Calculated properties

With r2SCAN, we obtain for hexagonal MnCoGe (under uniaxial strain of -3% in the [112̄0] direction) a magnetization M of 1.44 Bohr magnetons per atom. Measurements on MnCoGe (hexagonal Ni2In-type, P63/mmc) find a saturation moment per atom of 0.9267 μB (literature measurement).

Calculations on AgAl4 (R-3m) with r2SCAN yield a DOS near E_F (about ±0.2 eV) of 0.324 states/eV per atom.